Compound & Symmetry & Case & Method & Remark & Result & experimental value \\
\hline
SrNiO3 (strontium nickelate) & Pm-3m & - & DFT-r2SCAN & - & volume 10.9 Å³ per atom & - \\
ZrReB & P-62m & - & DFT-r2SCAN & - & incompressibility 240 GPa & - \\
LiOTl & R-3m & - & DFT-r2SCAN & - & total magnetic moment per atom 0.00 μB/atom & - \\
MoNiPSi & Pnma & - & DFT-PBE & - & density ρ 6.69 g/cm^3; decomposition energy ΔE_d (compound minus competing phases) 24 meV per atom; E_coh 5.35 eV atom⁻¹; electronic DOS g(E_F) 0.31 per eV per atom & - \\
Br7MnWZn & C222_1 & double counting: following, kelvin: 600 & PBEsol+DMFT at 600 K & - & percentage of magnetic-ion-derived states at the poorer edge of the DMFT gap E_g, reported as 0 if E_g is zero or set by a wide band 0.0 % & - \\
SrI2 & I4/m & - & r2SCAN+rVV10 & - & volume 55.2 Å³ per atom & SrI2 (Pbca): volume 41.45 Å³/atom (diffraction) \\
Li2Fe3Ni9Si4P3 & P-6 & - & DFT-r2SCAN & - & decomposition energy ΔE_d (compound minus competing phases) 28 meV per atom; electronic DOS g(E_F) 0.35 per eV per atom & - \\
CuS2Sc & P3m1 & - & DFT-r2SCAN & - & incompressibility 91 GPa & - \\
ZnAu2RhO4 & P2/m & compare: mixture & RPBE against the same mixture & - & ΔE_RPBE vs. competing-phase mixture 19 meV per atom & - \\
As2PtRb2 & Cmcm & - & DFT-HSE06 & - & theoretical smallest valence-to-conduction band separation at the same k-point 1.21 eV & - \\
Ti2NbRh & Fm-3m & - & DFT-r2SCAN & - & density ρ 7.69 g/cm^3; E_coh 5.69 eV atom⁻¹; electronic DOS g(E_F) 1.07 per eV per atom & - \\
CsF7Rh & R3 & - & DFT-r2SCAN & - & ΔE_f -1.79 eV atom⁻¹ & - \\
Au2Bi7U & P4/nmm & - & DFT-r2SCAN & - & total magnetic moment per atom 0.00 μB/atom & - \\
BaC2Pt & P4/nmm & - & r2SCAN+rVV10 & - & incompressibility 69 GPa & - \\
Mg2TiB4O & R-3m & - & DFT-PBE & - & density ρ 3.46 g/cm^3; decomposition energy ΔE_d (compound minus competing phases) 55 meV per atom; E_coh 5.61 eV atom⁻¹; electronic DOS g(E_F) 0.16 per eV per atom & - \\
Li2WO4 (dilithium tungstate) & C2 & - & DFT-r2SCAN & - & density ρ 4.58 g/cm^3; decomposition energy ΔE_d (compound minus competing phases) 39 meV per atom; E_coh 5.59 eV atom⁻¹ & - \\
double perovskite La2MgMnO6 & - & - & DFT-PBE & - & volume 12.0 Å³ per atom & - \\
PbSe2 (lead diselenide) & I4/mcm & - & r2SCAN+rVV10 & - & density ρ 7.56 g/cm^3; decomposition energy ΔE_d (compound minus competing phases) 30 meV per atom; E_coh 3.25 eV atom⁻¹ & - \\
Lu3RhPd2Ga3 & P-62m & - & DFT-r2SCAN & - & incompressibility 115 GPa & - \\
AlBa2CuS4 & Fddd & - & DFT-HSE06 & - & theoretical band gap 2.68 eV & - \\
As4Cr2Li5 & I-4 & - & DFT-PBE & - & total magnetic moment per atom 0.45 μB/atom & - \\
LiBaP7 & R3m & - & DFT-r2SCAN & - & total magnetic moment per atom 0.00 μB/atom & - \\
AsBr3Sr3 & Pm-3m & - & DFT-PBE & - & volume 35.5 Å³ per atom & - \\
Mn3RuSnSb3 & C2/c & - & DFT-r2SCAN & - & largest atom-resolved magnetic moment 3.77 μB; magnetic polarization J 0.76 T; magnitude of the spin polarisation P at the Fermi energy 15 %; lowest energy among non-FM spin configurations, referenced to FM 51.8 meV per magnetic atom & - \\
Bi2Cl2O4Th & I4/mmm & - & DFT-r2SCAN & - & incompressibility 64 GPa & - \\
LaNiAsN & P4/nmm & - & DFT-r2SCAN & the magnetic order is undecided & largest atom-resolved magnetic moment 0.46 μB; magnetic polarization J 0.08 T; magnitude of the spin polarisation P at the Fermi energy 38 %; lowest energy among non-FM spin configurations, referenced to FM 0.0 meV per magnetic atom & - \\
Bi2CoFeO6 & P1 & - & r2SCAN+U & - & spin polarisation of the current along its most favourable direction 0.0 %; maximal altermagnetic spin-splitting energy 0.00 eV; mean altermagnetic spin-splitting energy ⟨ΔE⟩ 0.000 eV & - \\
Br2Ni2Se & P-3m1 & - & r2SCAN+rVV10 & - & total magnetic moment per atom 0.00 μB/atom & - \\
Fe4GdSi4 & P4/nmm & - & DFT-r2SCAN & - & ΔE_f -0.41 eV atom⁻¹ & - \\
Be4N7Ti4 & P-3m1 & - & DFT-r2SCAN & - & total magnetic moment per atom 0.00 μB/atom & - \\
Ca6PbPd & Immm & - & DFT-r2SCAN & - & total magnetic moment per atom 0.00 μB/atom & - \\
CeGa2 & P6/mmm & - & DFT-PBE & - & ΔE_f -0.59 eV atom⁻¹ & formation enthalpy -213.3 kJ/mol (high-temperature direct synthesis calorimetry) \\